Simulation summary

| crystal | space group | system | method | remark | result | expt. |
|---|---|---|---|---|---|---|
| Mg2CdSnTe4 | P2/m | - | SCAN | - | computed VBM–CBM gap 0.00 eV | - |
| BaRh2Sb2 | I4/mmm | - | HSE06 | - | bulk modulus B0 68 GPa | - |
| Ba3Lu4O9 | R32 | - | r²SCAN+D3(BJ) | - | average volume per atom 16.0 Å^3/atom | Ba3Lu4O9 (R3): volume = 16.24 Å³/atom (diffraction) |
| Y2PdZnO6 | R-3 | - | HSE06 | - | unit cell dimension a 5.552 Å; lattice parameter c 13.17 Å; theoretical density 6.316 g/cm^3; mean NN distance 2.033 Å; mean Y–neighbor distance (6 nearest neighbors) 2.334 Å | - |
| WVSiN | Pmm2 | - | HSE06 | doubtful: it includes the strain energy of another functional's geometry | E_form -0.28 eV per atom | - |
| SiO2 | P21/c | -1.5% biaxial strain in the (100) plane | DD-r²SCANH | - | computed minimum direct band gap 10.48 eV | unstrained SiO2 (P42/mnm): optical gap = 8.75 eV (single crystal, 290 K, optical absorption threshold) |
| In3GaP4 | P-4m2 | - | LDA | without LO-TO splitting | highest phonon wavenumber at q = 0 (without LO–TO splitting) 351 cm-1 | - |
| MgZn3S2Se2 | R3m | - | LDA | - | computed VBM–CBM gap 0.00 eV | - |